Calculated properties

formula; space group; case; theory; remark; result; experimental value
La-Lu-Sc-Mg compound LaLuScMg₃; I4/mmm, #139; -; r²SCAN; -; volume 27 A^3/atom; -
GaSiO₃; P-31m, #162; -; r²SCAN0; -; calculated minimum direct band gap 6.388 eV; -
Cs2ThPbS4; P2/m; -; r²SCAN; doubtful; harmonic average of the effective mass of holes over crystal directions 0.610 m_0; -
lithium calcium silver bromide (LiCa₂AgBr₆); R3, #146; -; GGA-PBEsol; without LO-TO splitting; ω_max(Γ) 237 cm^-1; -
In₄NAs₂Bi; I-4, #82; -; SevenNet-l3i5 (machine-learned potential); -; "C44 21.34 GPa; ν (Hill average) 0.328; aggregate compressional wave velocity V_P 3.160 km/s; transverse sound velocity v_t of the polycrystalline aggregate 1.599 km/s; Debye temperature from elastic constants 176.5 K"; -
1T-vanadium diselenide; -; -; LDA (VWN); -; "near-Fermi-level density of states (DOS, window half-width ≈ 0.2 eV) 0.890 states/eV per atom; average v_F 2.657 10⁵ m/s; maximum spin magnetic moment on a single atom 0.000 μ_B"; -
KVF₂Cl₂; P4/mmm, #123; -; GGA-PBEsol; -; "transverse sound velocity v_t of the polycrystalline aggregate 3.092 km/s; Debye temperature from elastic constants 379.5 K"; -
manganese mercury telluride (Mn₃HgTe₄); P1, #1; [010] axis strained uniaxially by -3%; r²SCAN; -; magnetic moment 0.0 Bohr magnetons per atom; -
GaAlAsSb; Pmc21; +0.5% biaxial strain in the (100) plane; GGA-PBEsol; -; "strain energy E_s 0.512 meV per atom; average in-plane normal stress (+ tensile, − compressive) 0.637 GPa"; -
Al₃PAs₂; I4/mmm, #139; -; GFN1-xTB (tight binding); -; volume 17 A^3/atom; -
indium manganese zinc fluoride (In₂MnZnF₆); Fm-3m, #225; (110)-plane biaxial strain: -2%; r²SCAN; -; "maximum spin magnetic moment on a single atom 4.393 μ_B; strain energy E_s 3.749 meV per atom; average in-plane normal stress (+ tensile, − compressive) -2.173 GPa"; -
calcium silver arsenide (CaAg₂As₂); P-3m1, #164; -; MACE-MPA-0 (machine-learned potential); doubtful: it relaxed to a cell whose proportions differ from the given one's by over 8%; enthalpy of formation -0.3 eV atom⁻¹; -
Zr3AlC2N2; P3m1; on the lattice of Nb3AlC2N2; SG4; -; near-Fermi-level density of states (DOS, window half-width ≈ 0.2 eV) 0.465 states/eV per atom; -
Ag-Zr compound AgZr₃; I4/mmm, #139; -; LDA; -; volume 20 A^3/atom; AgZr3 (P4/mmm): volume 20.78 Å³/atom (diffraction)
cobalt platinum hydride (CoPtH₆); R-3, #148; -; LDA; -; "near-Fermi-level density of states (DOS, window half-width ≈ 0.2 eV) 0.239 states/eV per atom; spin polarisation near the Fermi level -18.65 %; maximum spin magnetic moment on a single atom 0.627 μ_B"; -
Mo-Rh-Cu compound MoRhCu₂; P4/mmm, #123; at the lattice parameters of TiRhCu₂; GGA-PBEsol; -; "near-Fermi-level density of states (DOS, window half-width ≈ 0.2 eV) 1.185 states/eV per atom; average v_F 2.991 10⁵ m/s; ħω_p (directional average) 5.584 eV; intraband plasma frequency ω_p (E ∥ ab) 6.150 eV; ħω_p,c 4.231 eV; bulk resistivity × MFP, directional mean 6.181 10⁻¹⁶ Ω m²"; -